Simulation summary

InAlO3 (space group R32) was studied in r2SCAN, where its lowest optical phonon at the zone centre (negative if imaginary) equals 155.2 cm⁻¹.

Within PBE, TlIn3SbBi3 (space group Amm2) (+3% biaxial strain in the (001) plane) is found to have a density of states within about 0.2 eV of the Fermi level of 0.435 states/eV per atom and a mean in-plane stress, positive in tension of 1.229 GPa.

hcp Gd (space group P6₃/mmc) was studied in PBE, where its net moment equals 7.68 μB per atom. As measured, it has a saturation moment per atom of 7.35 μB (hexagonal).

A sheet of In3GaSe3S (-1.5% biaxial strain in its plane) was studied in r2SCAN (remark: doubtful), where its hole mass (harmonic mean over directions) equals 8.761 m_e.

L12 YPt₃ (space group Pm3̄m) was studied in LDA, where its volume equals 16.4 Å³ per atom. Experimentally, it has a volume of 16.84 Å³/atom (diffraction).

wurtzite CdTe (space group P63mc) (+1% biaxial strain in the (0001) plane, other dimensions held) was studied in Stillinger-Weber (force field), where its energy relative to the unstrained cell equals 2.103 meV/atom and its mean in-plane stress, positive in tension equals 0.975 GPa.

Within RPBE, WSiC₂ (space group P4̄m2) is found to have a computed band gap of 0.00 eV.

ZrSi₅C₄Ge₂ (space group R3) was studied in MACE-MPA-0 (machine-learned potential), where its volume equals 14.0 Å³ per atom.

Within PBE, TiVGeSi₃ (space group C2) (-2.4% uniaxial strain parallel to [100]) is found to have a longest distance from Ti to its first shell of neighbours of 2.818 Å and a mean transverse strain of 0.411 %.

HfNi₂Si₂ (space group I4/mmm) (+0.8% isotropic strain within the (001) plane) was studied in PET-OMat-S (machine-learned potential), where its energy relative to the unstrained cell equals 0.713 meV/atom and its mean in-plane stress, positive in tension equals 1.041 GPa.

CuAu-I-type GaAs₀.₅Sb₀.₅ was studied in PBE (remark: doubtful), where its elastic constant C44 equals 38.25 GPa, its Poisson's ratio (Hill average) equals 0.268, its Vickers hardness (empirical estimate) equals 4.369 GPa, its longitudinal speed of sound in a polycrystal equals 4.200 km/s, its transverse speed of sound in a polycrystal equals 2.363 km/s and its elastic Debye temperature equals 261.1 K.

Within rev-vdW-DF2, TaSi3C4 (space group P3m1) is found to have a volume of 11.4 Å³ per atom.

Within non-SCC DFTB (tight binding), beta-Si₃N₄ (remark: without LO-TO splitting) is found to have a top optical phonon of 1150 cm⁻¹. Experiment gives it a highest zone-centre phonon of 1047 cm⁻¹ (Raman).

Within PET-MAD-S 1.6 (machine-learned potential), Li2TaNbAs2Cl2 (space group P-6m2) (remark: doubtful: it includes the strain energy of another functional's geometry) is found to have an energy of formation of -0.66 eV per atom.

ordered AgBiS₁.₅Te₁.₅ (space group Cm) was studied in PBE+D3(BJ), where its computed band gap equals 0.00 eV.

SnMoS2Se2 (space group P-6m2) (+3% biaxial strain in the (0001) plane) was studied in rev-vdW-DF2, where its strain normal to the (0001) plane equals -1.542 %.

Within PBEsol, Mg₅Zn₂O₇ (space group C2/m) is found to have a mean electron mass of 0.31 electron masses.

ordered Mg₀.₃₇₅Cd₀.₆₂₅O (space group Pm) was studied in PBE (remark: doubtful: it includes the strain energy of another functional's geometry), where its energy of formation equals -1.72 eV per atom.

CsRbPtI6 (space group F-43m) (-0.8% biaxial strain in the (111) plane) was studied in PBEsol (remark: doubtful: the gap is so narrow that the bands may be inverted), where its mean electron mass equals 0.30 electron masses.

tetragonal CsAuCl₃ perovskite (space group I4/mmm) (+0.8% uniaxial strain parallel to [001]) was studied in PBE, where its volume equals 33.1 Å³ per atom. Experiment gives unstrained CsAuCl3 (I4/mmm) a volume of 30.49 Å³/atom (diffraction).

rock-salt HfN (space group Fm3̄m) was studied in PBE, where its elastic constant C44 equals 113.8 GPa, its Poisson's ratio (Hill average) equals 0.260, its longitudinal speed of sound in a polycrystal equals 5.880 km/s, its transverse speed of sound in a polycrystal equals 3.347 km/s and its elastic Debye temperature equals 490.6 K. In experiments on HfN (Fm-3m), the C44 is 150 GPa (rock salt), the Poisson's ratio is 0.28 (sound velocity) and the Debye temperature is 421 K (calorimetric).

LiSbSeTe (space group P3m1) was studied in SevenNet-l3i5 (machine-learned potential), where its volume equals 26.2 Å³ per atom.

Within LDA, GeSiBi2Cl2 (space group Pmm2) (remark: doubtful) is found to have a density of states within about 0.2 eV of the Fermi level of 0.332 states/eV per atom.

Cd₃Hg₂ZnTe₆ (space group P3m1) was studied in PBE, where its energy of formation equals -0.36 eV per atom.

Pb₂SnTiO₆ (space group Pm) was studied in MACE-MPA-0 (machine-learned potential) (remark: without LO-TO splitting), where its top optical phonon equals 678 cm⁻¹.

Pt₂CuAl₆ (space group P3̄m1) (pressure: 4 GPa) was studied in MACE-MPA-0 (machine-learned potential), where its volume equals 16.4 Å³ per atom.

Ir₂PtCuAl₈ (space group C222) (+1.2% uniaxial strain parallel to [001]) was studied in PBEsol, where its volume equals 15.6 Å³ per atom.

Within MACE-MPA-0 (machine-learned potential), B₂CoNi (space group P4/mmm) is found to have an elastic constant C44 of 133.0 GPa, a Poisson's ratio (Hill average) of 0.337, a longitudinal speed of sound in a polycrystal of 8.473 km/s, a transverse speed of sound in a polycrystal of 4.201 km/s and an elastic Debye temperature of 711.8 K.

ordered Hf₀.₇₅Zr₀.₂₅O₂ (space group Amm2) (uniaxial [001] strain of +2%, laterally clamped) was studied in r2SCAN, where its mean distance to the nearest neighbour equals 2.050 Å, its shortest distance from Zr to its first shell of neighbours equals 2.064 Å and its longest distance from Zr to its first shell of neighbours equals 2.067 Å.

ordered Sn₀.₅Ge₀.₅Te (space group R3̄m) ((0001) plane strained biaxially by +1.6%, remaining dimensions unchanged) was studied in PBEsol (remark: doubtful: the gap is so narrow that the bands may be crossed or inverted), where its computed band gap equals 0.13 eV.

B1 MgSe was studied in r2SCAN, where its volume equals 20.5 Å³ per atom.

Within HSE06, a freestanding sheet of MoS₃ (biaxially strained in plane by -0.5%) (remark: doubtful: the cell may not be fully relaxed) is found to have an ionization potential of 6.61 eV.